1T-TiS2 by HSE06 → calculated widest DOS gap near the Fermi level E_F 0.608 eV, calculated ε(lowest unoccupied) − ε(highest occupied) 0.608 eV [lab value: band gap = 0.3 eV (give or take 0.1, an indirect gap, at an unstated temperature, by angle-resolved photoemission, on a nearly stoichiometric sample)]
triclinic Ag4Te11SI4 in P1, #1, mid pair by DD-RSH-CAM → calculated widest DOS gap near the Fermi level E_F 1.816 eV, calculated ε(lowest unoccupied) − ε(highest occupied) 1.816 eV
monoclinic MgCd2S2Se in Cm, #8, neutral S(i), 36-atom supercell by DSH → calculated widest DOS gap near the Fermi level E_F 2.699 eV, calculated ε(lowest unoccupied) − ε(highest occupied) 2.699 eV
orthorhombic SrYAuSe3 in Cmcm, #63, Lu(Y), 16.7% Lu doping by MS1 → calculated widest DOS gap near the Fermi level E_F 1.439 eV, calculated ε(lowest unoccupied) − ε(highest occupied) 1.439 eV
CdSnP2 chalcopyrite, Bi(Cd), 1 out of 8 by HSE06 → calculated widest DOS gap near the Fermi level E_F 0.303 eV, calculated ε(lowest unoccupied) − ε(highest occupied) 0.000 eV [lab value: undoped CdSnP2 (I-42d): band gap = 1.14 eV]
monoclinic ZrTiO4 in P2/c, #13 by HSEsol → calculated widest DOS gap near the Fermi level E_F 4.669 eV, calculated ε(lowest unoccupied) − ε(highest occupied) 4.669 eV [lab value: ZrTiO4 (alloy, Pbcn): band gap = 3.65 eV (diffuse reflectance at room temperature)]
orthorhombic MgZnS2 in Pna21, #33, neutral v(S) (site 2 of 2), 32-atom supercell by HSE06 → calculated widest DOS gap near the Fermi level E_F 3.038 eV, calculated ε(lowest unoccupied) − ε(highest occupied) 3.038 eV
tetragonal LuVNO in P4/mmm, #123, neutral Va(O), 32-atom supercell by MS-PBEl → calculated widest DOS gap near the Fermi level E_F 0.539 eV, calculated ε(lowest unoccupied) − ε(highest occupied) 0.539 eV